Simulation summary

Formula & Symmetry & Case & measured & Functional & Mean atomic volume [A^3/atom] \\
\hline
In2AlP3 & C2/m & +1.5% biaxial strain in the (001) plane & - & PBEsol & 19.3 \\
TaSn₂Sc₃Ca₃O₁₄ & No. 150 & under an applied pressure of 3 GPa & - & SevenNet-l3i5 (machine-learned potential) & 14.0 \\
Zr₂LaMg₃ & No. 123 & - & - & SevenNet-l3i5 (machine-learned potential) & 24.7 \\
CuBi2S3F & P21/m & - & - & PBEsol+D3 & 19.0 \\
Zn4SeTe2S & Cm & -0.8% uniaxial strain along [001] & - & SG4 & 24.1 \\
AgGdOSe & No. 129 & +4.5% (001) biaxial strain & - & r2SCAN & 19.4 \\
In₃P₂As & No. 115 & ordered P4̄m2 structure with 44% unlike-atom pairs & - & PET-OMAD-S (machine-learned potential) & 26.3 \\
HfOS & No. 198 & uniaxial [001] strain of +1.5% & - & r2SCAN & 15.4 \\
Ti₃La₄O₁₂ & No. 148 & - & volume = 12.33 Å³/atom (diffraction) & PET-OMat-S+D3(BJ) (machine-learned potential) & 12.3 \\
Mg₂Ge₅ZnO₈ & No. 99 & under an applied pressure of 0.5 GPa & - & rev-vdW-DF2 & 14.0 \\
FePdSrAs₂ & No. 22 & uniaxial [001] strain of +2.4% & - & r2SCAN & 20.5 \\
Al₄CuCoTi₂ & No. 166 & -0.5% (112̄0) biaxial strain & - & r2SCAN & 14.0 \\
Y₅LaAs₆ & No. 12 & +2% (010) biaxial strain & - & PBEsol & 25.2 \\
Ti₂ZrMoO₈ & No. 89 & under an applied pressure of 1.5 GPa & - & CHGNet 0.3.0 (machine-learned potential) & 10.6 \\
Pt₄Sr₂Si₃ & No. 119 & -2% (100) biaxial strain & - & MACE-MPA-0 (machine-learned potential) & 19.5 \\
W₂MoC & No. 63 & - & - & PBEsol & 12.8 \\
AlSc₂CuO₅ & No. 156 & - & - & rev-vdW-DF2 & 11.7 \\
Au₄V & No. 12 & -1.6% (001) biaxial strain & - & HSE06 & 17.0 \\
C₁₄H₁₆N₂S₆ & No. 2 & under an applied pressure of 4 GPa & - & r²SCAN+D3(BJ) & 9.3 \\
TiRh & P4/mmm & -1.5% uniaxial strain along [001] & unstrained TiRh (P4/mmm): volume = 14.60 Å³/atom (diffraction) & LDA & 14.0 \\
ordered In₀.₇₅Ga₀.₂₅Te & No. 47 & uniaxial [010] strain of -2.4% & - & r2SCAN & 28.8 \\
PbInZn₄Hf₆ & No. 139 & +3% (001) biaxial strain & - & PBEsol & 19.2 \\
Pt2NiPdSe8 & P-1 & - & - & r²SCAN+rVV10 & 19.9 \\
CoMnCsCl₆ & No. 149 & - & - & HSE06 & 29.9 \\
InLaAu2Zn2 & C2/m & - & - & r²SCAN+SOC & 20.9 \\
MgPb3S3Se & R3m & +4.5% biaxial strain in the (0001) plane & - & BLYP & 28.9 \\
SnZnAg₂STe₃ & No. 8 & -1% (001) biaxial strain & - & PBEsol & 28.5 \\
Sc5Co4Ga & P4/mmm & +1.6% uniaxial strain along [100] & - & PBEsol & 15.4 \\
AuNi₂Hf₂ & No. 127 & -2% (100) biaxial strain & - & PBEsol & 15.2 \\
Ba₃SiS₄O & No. 160 & under an applied pressure of 1.5 GPa & - & r2SCAN & 27.1 \\
TiSrN₂O₈ & No. 15 & -1.2% (100) biaxial strain & - & CHGNet 0.3.0+D3(BJ) (machine-learned potential) & 11.3 \\
Al₂CuPtTi₂ & No. 187 & uniaxial [11̄00] strain of -1.6% & - & EAM (force field) & 15.9 \\